Within GFN1-xTB (tight binding), GeSi3 (P3m1) is found to have a Voigt–Reuss–Hill shear modulus of 41.61 GPa, a Young's modulus (Voigt–Reuss–Hill average) of 106.6 GPa, an elastic tensor component C11 of 144.8 GPa, an elastic tensor component C12 of 54.29 GPa, an elastic tensor component C13 of 42.08 GPa and an elastic tensor component C33 of 163.3 GPa.

Within vdW-DF-cx, MgSrSeTe (R3m) is found to have a theoretical minimum vertical band gap of 1.798 eV.

Within PBE, NaH2N (Fddd) is found to have an a-axis lattice constant of 8.421 angstrom, a unit cell dimension b of 8.726 angstrom and a c of 11.03 angstrom. Experimentally, NaH2N (Fddd) has a = 8.949, b = 10.456, c = 8.061 Å (on the paper's own axes).

A Sc-on-Ta substitution in WTaS4 (P-3m1) (1 out of 6) was studied in PET-OMAD-S (machine-learned potential) (remark: doubtful: it includes the strain energy of another functional's geometry), where its substitution energy equals -0.09 eV.